Computed values

Crystal  Space group  Case  Method  Remark  V/N [Å3/atom]  measured
SiGe$_{2}$C  P3m1  -  r2SCAN+rVV10  -  17.2  -
δ′-niobium mononitride  -  -  revTPSS  -  10.9  volume = 10.55 Å³/atom (diffraction)
ScGa2In3N6  C2/m  +1% uniaxial strain along [001]  MACE-MPA-0 (machine-learned potential)  -  11.7  -
W$_{2}$MoSe$_{9}$ (tungsten molybdenum selenide)  Cmmm  -  PET-OMAD-S (machine-learned potential)  -  31.4  -
TiSi (titanium monosilicide)  Cmmm  uniaxial strain ε = -2% along [001]  PBEsol  -  14.1  -
Ta-Be compound Ta$_{2}$Be  I4/mcm  -  PBEsol  -  14.5  -
La$_{2}$FeAlO$_{6}$ (lanthanum iron aluminum oxide)  P4/mmm  -  MACE-MPA-0 (machine-learned potential)  -  11.7  -
Mn-Pt-Ni compound MnPtNi$_{6}$  P4/mmm  -  PET-OMat-S (machine-learned potential)  -  11.7  -
Ir-Cu-Al compound IrCu$_{2}$Al$_{3}$  Fmm2  -  PET-OMat-S (machine-learned potential)  -  14.0  -
ordered Sn$_{0.25}$Si$_{0.75}$  P-4m2  -1.5% biaxial strain parallel to (001)  LDA  -  22.4  -
HgTe (mercuric telluride)  P6$_{3}$mc  -  rSCAN  -  35.8  HgTe (F-43m): volume = 33.85 Å³/atom (diffraction)
theta-CuGa2  P4/mmm  +1.5% biaxial strain in the (001) plane  PBEsol  -  15.4  unstrained CuGa2 (P4/mmm): volume = 15.59 Å³/atom (diffraction)
ZrSi2O6  C222  at 2 GPa  PBE  -  17.1  -
K$_{2}$TaBiO$_{6}$ (potassium tantalum bismuth oxide)  P4/mmm  -  PET-OMat-S (machine-learned potential)  -  14.3  -
Cu$_{2}$ZnSiO$_{4}$  P-3m1  -  SevenNet-0 (machine-learned potential)  -  10.9  -
Ba2CuO2Te  P4/mmm  -0.5% uniaxial strain along [001]  PBE  -  22.8  -
VGe$_{3}$ (vanadium germanide)  Pm-3n  uniaxial strain ε = +0.8% along [111]  SCAN  doubtful  16.1  -
SiZr$_{2}$TiO$_{8}$  Pmm2  -  MACE-MPA-0 (machine-learned potential)  -  10.8  -
Ga$_{3}$AlP$_{2}$As$_{2}$  Pm  -  LDA  -  21.0  -
rock salt lanthanum monosulphide  Fm-3m  -  PET-OMAD-S (machine-learned potential)  -  24.7  volume = 25.08 Å³/atom (diffraction)
CsPbClBr$_{2}$  P4/mmm  at p = 1.5 GPa  PET-OMAD-S (machine-learned potential)  -  36.5  -
Al$_{3}$AsSb$_{2}$  P3m1  -  PBE  -  28.0  -
Pt (platinum)  -  at p = 1.5 GPa  PBE  -  15.5  Pt (Fm-3m) at ambient pressure: volume = 15.08 Å³/atom (diffraction)
GeSc$_{4}$Te$_{7}$  P-3m1  -  rev-vdW-DF2  -  29.2  -
ordered Ga$_{0.5}$Al$_{0.5}$N  P4/mmm  uniaxial strain ε = -3% along [001]  LDA  -  8.5  -
GaPO$_{4}$ (gallium orthophosphate)  I-4  uniaxial strain ε = +3.6% along [110]  PBEsol  -  15.4  unstrained GaPO4 (P3121): volume = 12.60 Å³/atom (173 K, diffraction)
InGa3Se2S2  P3m1  -  PET-OMat-S+D3(BJ) (machine-learned potential)  -  24.2  -
La-Au-Cd-Cu compound LaAuCdCu  F-43m  at p = 6 GPa  PBEsol  -  19.8  -
Li8SnO6  P63cm  -  r2SCAN  -  9.8  Li8SnO6 (R-3): volume = 8.77 Å³/atom (diffraction)
cubic barium titanium oxide  -  uniaxial strain ε = +2% along [001]  PET-MAD-S 1.6+D3(BJ) (machine-learned potential)  -  12.7  unstrained BaTiO3 (Pm-3m): volume = 13.14 Å³/atom (298 K, diffraction)
InGa$_{5}$P$_{3}$As$_{3}$  Cm  -1.5% biaxial strain parallel to (001)  PBEsol  -  21.8  -
K3Sb2Cl9  P321  -  PBEsol  -  32.0  -